compound	space group	system	functional	B0 [GPa]	expt.
Hf2Co	I4/mcm, tetragonal	-	HSE06	140	-
TaTiB4	Pmma, orthorhombic	2 + 2 superlattice	GGA-PBEsol	294	-
ordered Hg0.5Cd0.5Se0.25Te0.75	Fmm2, orthorhombic	-	PET-OMAD-S (machine-learned potential)	43	-
Sc2ZnHfO6	R3	-	LDA+U	191	-
potassium hexafluoroosmate(V)	R-3m, rhombohedral	-	HSE12	15	-
VPd2Zn	P4/mmm, tetragonal	-	GGA-PBEsol	191	-
Ru2PtCuAl4	C222, orthorhombic	-	GGA-PBEsol	189	-
aluminum arsenate	P2/c, monoclinic	-	GGA-PBEsol	230	AlAsO4 (trigonal, P3121): bulk modulus 36 GPa
HfTiC	Pmn21, orthorhombic	-	PET-OMat-S (machine-learned potential)	168	-
Sb2Te2Se	Immm, orthorhombic	-	LDA	43	Sb2Te2Se (R-3m): bulk modulus 44 GPa (powder, high-pressure X-ray diffraction)
Hf2RhAu3	P4mm	-	HSE06	176	-
ZnAsSe2S	P-1, triclinic	-	rVV10	32	-
CaRuPtSi2	I-4m2	-	HSE06	140	-
BaSrCaTeO6	Cm, monoclinic	-	r²SCAN	119	-
barium indate	P21/c, monoclinic	-	GGA-PBEsol	58	-
Mo2RuNi	Cmmm, orthorhombic	-	MACE-MPA-0 (machine-learned potential)	251	-
Ti2Si3C5	R3m, rhombohedral	-	PET-OMAD-S (machine-learned potential)	186	-
Na3Ba3AsSb2	P-62m, hexagonal	-	GGA-PBEsol	30	-
Y6Al2C	Fm-3m, cubic	-	GGA-PBEsol	63	-
Lu2HfO5	C2/c, monoclinic	-	GGA-PBEsol	166	-
BaSrMgIn	F-43m, cubic	-	GGA-PBEsol	24	-
CoAg4Sn	C2/m, monoclinic	-	GGA-PBEsol	117	-
ordered Sr2AuAs0.5P0.5	P2/m, monoclinic	-	PET-MAD-S 1.6+D3(BJ) (machine-learned potential)	32	-
Ba3SrLi3AgAs4	Cm, monoclinic	-	PET-MAD-S 1.6 (machine-learned potential)	42	-